DFT results

## B24 La1 Sr3 (space group Cmmm)
r²SCAN results
formation energy: -0.6 eV per atom

## C5 Ti5 V1 (space group C2/m)
r²SCAN results
imaginary part of the interband dielectric function at 0.5 eV: 46
imaginary part of the interband dielectric function at 0.75 eV: 30
imaginary part of the interband dielectric function at 1 eV: 27
imaginary part of the interband dielectric function at 1.25 eV: 25
imaginary part of the interband dielectric function at 1.5 eV: 24
imaginary part of the interband dielectric function at 2 eV: 18

## As3 Ca2 Ge1 Pd4 (space group P-4m2)
r²SCAN results
real dielectric function ε1(633 nm): -8.8
imaginary part of the dielectric constant at a wavelength of 633 nm: 9.6

## Mg1 Pd1 Si2 (space group P2_1/m)
r²SCAN results
wavelength of the dip in reflectivity: 660 nm
reflectance at the dip: 46 %

## Ho1 Rb1 Se4 (space group P4/nbm)
r2SCAN+rVV10 shifted to the HSE06 gap results
remark: 4f levels left out
theoretical offset of the absorption onset above the band gap: 1.21 eV
absorption threshold for vertical transitions at α = 10 μm⁻¹: 2.70 eV
direct absorption coefficient at 589 nm: 0.00 per μm
η_max of an ideal 0.5 μm thick solar cell (direct transitions only): 6.0 %

## Mg6Au5Sn (space group Immm)
r²SCAN results
formation energy: -0.5 eV per atom

## Ac1 Cd1 Cr2 O8 (space group I-4m2)
r2SCAN+U shifted to the HSE06 gap results
ordinary index no at 589 nm (E ⊥ c): 1.82
refractive index n in the crystallographic c direction at λ = 589 nm: 3.32

## Br4 Cs1 Fe1 (space group Pnma)
r2SCAN+U+rVV10 results
5p-projected electron count per Cs site in the occupied bands: 6.0
Cs 5p-band center vs. VBM (occupied states): -6.56 eV
3d-projected electron count per Fe site in the occupied bands: 5.9
Fe 3d-band center vs. VBM (occupied states): -5.32 eV
4p-projected electron count per Br site in the occupied bands: 5.5
Br 4p-band center vs. VBM (occupied states): -1.30 eV

## NaLi2NpBr6 (space group R3)
r2SCAN+rVV10 results
theoretical bandgap: 1.9 eV

## YbOs2P2 (space group I4/mmm)
r²SCAN results
zz component of the P electric-field-gradient tensor in its principal axis system: 3.33 ×10²¹ V/m²
asymmetry parameter η of the P EFG tensor: 0.00

## L21 Co2FeSi
r²SCAN results
average volume per atom: 11 Å³ per atom

## Lu1 Mo2 O8 Rb1 (space group P-3m1)
r2SCAN+SOC results
valence-band spin splitting Δv: 0.00 meV
valence-band spin-splitting strength αv: 0.00 eV Å
spin-orbit-induced spin splitting in the conduction band: 0.00 meV
spin-splitting parameter α of the conduction band: 0.00 eV Å

## TaFeCoGa (space group F-43m)
r²SCAN results
formation energy: -0.3 eV per atom

## Ge1 Ni6 Te2 (space group I4mm)
r²SCAN results
NN Ni–Ge separation: 2.46 angstrom
shortest Ni–Ni bond length: 2.47 angstrom
NN Ni–Te separation: 2.48 angstrom

## La5 Se2 Sn2 (space group Cmce)
r2SCAN+rVV10 results
average volume per atom: 30 Å³ per atom

## Ca1 Cr2 O6 (space group C2/m)
r2SCAN+U results
energy offset ΔE to the next same-spin valence band: 0.45 eV

## Hf1 La2 P4 Zr1 (space group P2/m)
r²SCAN results
imaginary part of the interband dielectric function at 0.5 eV: 14
imaginary part of the interband dielectric function at 0.75 eV: 10
imaginary part of the interband dielectric function at 1 eV: 6.3
imaginary part of the interband dielectric function at 1.25 eV: 5.8
imaginary part of the interband dielectric function at 1.5 eV: 5.1
imaginary part of the interband dielectric function at 2 eV: 6.9

## Ca1 H1 Sb1 Zn1 (space group P3m1)
r²SCAN results
mean atoms-in-molecules (AIM) charge on Ca: 1.48 e
mean atoms-in-molecules (AIM) charge on Zn: 0.22 e
mean atoms-in-molecules (AIM) charge on Sb: -1.12 e
mean atoms-in-molecules (AIM) charge on H: -0.58 e

## Ba1 Pd1 Sb1 Sn1 (space group Cmcm)
r2SCAN+rVV10 results
Sb NQCC (absolute value): 413 MHz
highest pure quadrupole resonance frequency of antimony: 114 MHz

## Co1 I6 U1 (space group P-1)
r2SCAN+U+rVV10 shifted to the HSE06 gap results
n∞: 2.12
high-frequency dielectric constant ε∞: 4.49
refractive index n (λ = 589 nm): 2.22
Δn(λ → ∞): 0.121
birefringence at a wavelength of 589 nm: 0.156
absorption threshold for vertical transitions at α = 1 μm⁻¹: 2.65 eV

## Ta4 Zn3 (space group P6/mmm)
r²SCAN results
DOS at the Fermi level (SOC included): 0.39 per eV per atom
cohesive energy Ec including the spin-orbit interaction: 5.05 eV per atom

## Dy1 Ni1 Zn1 (space group P-62m)
r²SCAN results
reflectance at a wavelength of 450 nm: 56 %
reflectance at a wavelength of 550 nm: 53 %
reflectance at a wavelength of 633 nm: 57 %
reflectance at a wavelength of 650 nm: 57 %

## Ag1 Cr1 F4 (space group Pmna)
r2SCAN+U results
conduction-band effective mass: 2.30 m_e

## ilmenite-type CaSnO3
r²SCAN results
non-SOC r2SCAN band gap: 3.79 eV
observed: band gap 4.4 eV (powder, optical absorption)

## La3Mg3Al8 (space group Immm)
r²SCAN results
C11: 130 GPa
C12: 52.9 GPa
C13: 27.5 GPa
C22: 90.7 GPa
C23: 45.8 GPa
C33: 101 GPa

## RbK2Cu3Sb2 (space group R-3m)
r2SCAN+rVV10 results
zz component of the Sb electric-field-gradient tensor in its principal axis system: 1.58 ×10²¹ V/m²
asymmetry parameter η of the Sb EFG tensor: 0.00
Sb NQCC (absolute value): 20.7 MHz
highest pure quadrupole resonance frequency of antimony: 6.21 MHz

## Ni2Pd4P3 (space group Amm2)
r²SCAN results
formation energy: -0.5 eV per atom

## Pm1 Pu1 Rb2 Te4 (space group P2/m)
r2SCAN+rVV10 results
density of states effective mass for electrons: 9.9 m_e
CB effective density of states at room temperature: 7.8e+20 cm^-3
CB1–CB2 separation within the CBM spin channel: 0.02 eV
hole eff. mass: 0.64 m_e
hole density-of-states effective mass: 0.80 m_e
valence-band effective DOS at room temperature: 1.8e+19 cm^-3

## Ca4CuAu (space group C2/c)
r²SCAN results
formation energy: -0.3 eV per atom

## B15 Ba1 K7 Lu2 O30 (space group R32)
r²SCAN results
theoretical bandgap: 4.9 eV

## C16H12AgClN2O4S (space group P-1)
r2SCAN+rVV10 results
energy above the ground-state hull: 496 meV atom⁻¹
cohesive energy (E_coh): 4.85 eV per atom
crystal density: 1.96 g/cc

## F5 O1 Rb3 Ru1 (space group I4mm)
r²SCAN results
energy offset ΔE to the next same-spin valence band: 0.36 eV